BaKO6Ta2 (Fm-3m, cubic), neutral N in an interstitial position, 30-site supercell by r2SCAN → largest host-atom relaxation distance 0.822 Å
wurtzite-stannite Cu2MgS4Si, B substituting for Cu, sublattice concentration 1/8 by PBEsol → theoretical widest gap in the density of states around EF 1.496 eV, theoretical E_LUMO − E_HOMO 1.496 eV; vs experiment: undoped Cu2MgS4Si (Pmn21): band gap = 3.2 eV (powder, UV/Vis/NIR diffuse reflectance)
CoPdY4 (001) surface (C2/c, monoclinic), 5.1 Å thick layer by r²SCAN+rVV10 → E_vac − EF 2.87 eV
Cr3NAs (I4/mcm) by PET-OMat-S (machine-learned potential) → GH 83.18 GPa, Young's modulus (Voigt–Reuss–Hill average) 217.0 GPa, c11 329.7 GPa, c12 111.2 GPa, c13 118.5 GPa, c33 308.7 GPa
WSiC2 (R3m), Sb substituting for W (site 2 of 4), 6.25% Sb by r2SCAN → DOS near EF (about ±0.4 eV) 0.318 states/eV per atom
Al3Pd (Pnma, orthorhombic), Ga substituting for Al (9-fold site), sublattice concentration 1/24 by SOGGA11 (remark: doubtful: it includes the strain energy of another functional's geometry) → substitution energy 0.26 eV
BaBi2Zn2 (100) surface (I4/mmm, tetragonal), 10.0 Å thick layer by SOGGA → E_vac − EF 3.63 eV
Ni2Cu7 (P-62m), Pd substituting for Cu (13-fold site), 14.3% Pd by MS0 → DOS near EF (about ±0.4 eV) 0.701 states/eV per atom
HfSi8Ti2Zr (Pm, monoclinic), neutral Ti vacancy defect (site 2 of 2), 24-atom simulation cell, with respect to the elemental phases by SevenNet-0 (machine-learned potential) → ΔEf 2.95 eV
Ge4VW (110) surface (P4/mmm, tetragonal), 6.9 Å thick layer by PBEsol → E_vac − EF 4.37 eV
Ge7Sn3 (Imm2, orthorhombic), neutral Ge vacancy defect (site 3 of 7), supercell size: 30 atoms, chemical potential limit: Sn-rich by MACE-MPA-0 (machine-learned potential) → ΔEf 1.76 eV
FeHf3Rh2 (101) surface (P4/mmm, tetragonal), 11.9 Å thick layer by LDA (remark: doubtful: it includes the strain energy of another functional's geometry) → specific surface energy 2.67 J m-2
AgCsKSb (P2_1/m, monoclinic), neutral Sb vacancy defect, 32-site supercell by r2SCAN (remark: doubtful: the moment doesn't fit the electron count, so bands are partly filled on this k-mesh) → net μ_spin per cell 0.500 μB, maximum site-projected spin moment 0.030 μB
Mg3Nb6O11 (P-3m1), Se substituting for Mg (6-fold site), 1 in 6 by PBEsol (remark: doubtful: the moment doesn't fit the electron count, so bands are partly filled on this k-mesh) → theoretical widest gap in the density of states around EF 0.333 eV, theoretical E_LUMO − E_HOMO 0.000 eV
CaHgSn, (10-10)-oriented slab, approx. thickness 8 Å, Cd instead of the outermost Hg by PBEsol → mean nearest-neighbor separation 2.986 Å, distance between the outermost atomic planes 7.180 Å, dNN between a substituted site and the rest of the film 2.856 Å
OSiSr3 (001) surface (Pnma, orthorhombic), 14.1 Å thick layer by r²SCAN+D4 → specific surface energy 0.69 J m-2
Nb3O6Zr (R-3, rhombohedral), Sc substituting for Zr, sublattice concentration 1/4 by r2SCAN → a-axis lattice constant 8.180 Å, cell parameter along the c axis 14.46 Å, average nearest-neighbor distance at the 6-coordinate dopant site 2.115 Å, lattice volume change on a per-atom basis -0.654 %
Ag2Au8Sc, (100)-oriented slab, ≈14-Å-thick layer with the outermost Ag substituted by Zn, indices in the ordered crystal's lattice basis by HSE06 → E_vac − EF 4.25 eV
IORb3 (P6_3/mmc, hexagonal), neutral O vacancy defect, 30-atom simulation cell, with respect to the elemental phases by r2SCAN → ΔEf 4.38 eV
Ge7Si2Sn3 (C2, monoclinic) by vdW-DF3-opt2 → DOS near EF (about ±0.4 eV) 0.092 states/eV per atom
C5Ta2Ti8 (P-1, triclinic), Mo substituting for Ti (site 2 of 4), sublattice concentration 1/16 by SOGGA → DOS near EF (about ±0.4 eV) 0.647 states/eV per atom
Br4Cl2Cs2KMo (I4/mmm, tetragonal) by MACE-MPA-0+D3(BJ) (machine-learned potential) (remark: doubtful: the cell and its end members may not have kept one structure) → formation energy referenced to the Fm-3m phases of Cs2KMoBr6 and Cs2KMoCl6 -1.114 meV per atom
LaO6Sr2Ta (P2_1/c, monoclinic), Ca substituting for La, sublattice concentration 1/4 by HSE06 → theoretical widest gap in the density of states around EF 4.952 eV, theoretical E_LUMO − E_HOMO 0.159 eV, net μ_spin per cell 1 μB, maximum site-projected spin moment 0.252 μB
MgCoGe (P4/nmm), (100) surface, 13.4 Å film by HSE06 → E_vac − EF 4.22 eV